Within GGA-PBE, LaUSi2Te6 (P2/c) is found to have an atomic volume of 39.1 Å³ per atom. Eu3NbO6 (P21/c) was studied in r²SCAN, where its crystallographic density D_x equals 7.49 g/cm³ and its atomisation energy per atom equals 6.25 eV atom⁻¹. Within r²SCAN, LuOs2Ge2 (I4/mmm) is found to have a ΔH_f of -0.36 eV atom⁻¹. Na4P2Se6 (Cmce) was studied in r²SCAN, where its crystallographic density D_x equals 3.30 g/cm³, its E_hull (compound itself excluded from the hull) equals -31 meV per atom and its atomisation energy per atom equals 3.04 eV atom⁻¹. Within r²SCAN+rVV10, CsI (Fm-3m) is found to have an atomic volume of 56.5 Å³ per atom. When CsI (Pm-3m) is measured, the volume is 47.62 Å³/atom (diffraction). Within HSE, Co3CrO4(OH)4 (P212121) is found to have a theoretical bandgap energy of 3.19 eV. Within r²SCAN, RbAu2PS4 (I222) is found to have a net magnetic moment μ of 0.00 μB/atom. Within r²SCAN, TiMn2Fe4Ga6 (Immm) is found to have an atomic volume of 13.8 Å³ per atom. Ag3Ni2F7 (Imm2) was studied in r²SCAN+U, where its crystallographic density D_x equals 6.26 g/cm³ and its E_hull (compound itself excluded from the hull) equals 71 meV per atom. CsKH2 (P3m1) was studied in r²SCAN+rVV10, where its net magnetic moment μ equals 0.00 μB/atom. CeNiGe3 (Cmmm) was studied in r²SCAN (remark: the magnetic order is undecided), where its net magnetic moment μ equals 0.00 μB/atom. CaBiO2Cl (Cmcm) was studied in HSE06+D3, where its net magnetic moment μ equals 0.00 μB/atom. Within an optimally tuned hybrid (PBE-based), rock-salt cesium hydride (Fm-3m) is found to have an optimally tuned α_SR of 41.5 % and a position variance ⟨r²⟩ − ⟨r⟩² of the tuning Wannier function of 2.58 Å². Li4CaEuPb2 (P4/mmm) was studied in r²SCAN, where its ΔH_f equals -0.51 eV atom⁻¹. Gd2Pd5S8 (P-4m2) was studied in r²SCAN, where its theoretical smallest valence-to-conduction band separation at the same k-point equals 0.57 eV. C-type lutetium pyrosilicate was studied in r²SCAN, where its ΔH_f equals -3.48 eV atom⁻¹. schiavinatoite (NbBO4) was studied in GGA-PBE, where its ΔH_f equals -2.55 eV atom⁻¹. Within r²SCAN, Cs2KVF6 (Fm-3m) is found to have an atomic volume of 18.5 Å³ per atom. Measurements on Cs2KVF6 (Fm-3m) find a volume of 18.51 Å³/atom (diffraction). La2CuInSe5 (Cmc21) was studied in r²SCAN+rVV10, where its compression modulus equals 74 GPa. CuPuO2(OH)4·2H2O (P1) was studied in r²SCAN+rVV10, where its crystallographic density D_x equals 4.93 g/cm³, its E_hull (compound itself excluded from the hull) equals 38 meV per atom and its atomisation energy per atom equals 4.11 eV atom⁻¹. Within r²SCAN, Ti3Fe9Si4 (Cmmm) is found to have an atomic volume of 11.1 Å³ per atom. MnRh2H (Pnma) was studied in r²SCAN, where its largest atomic magnetic moment equals 3.54 μ_B, its magnetization equals 0.00 T, its absolute value of the spin polarization at E_F equals 0.0 % and its energy gain of the FM state over the most stable alternative spin configuration equals -175 meV per magnetic atom. Within r²SCAN+rVV10, Tl4ZrO4 (I-4) is found to have a crystallographic density D_x of 8.30 g/cm³, an E_hull (compound itself excluded from the hull) of 170 meV per atom and an atomisation energy per atom of 4.53 eV atom⁻¹. MgTiN2 (P2/c) was studied in GGA-PBE, where its crystallographic density D_x equals 4.17 g/cm³ and its atomisation energy per atom equals 5.64 eV atom⁻¹.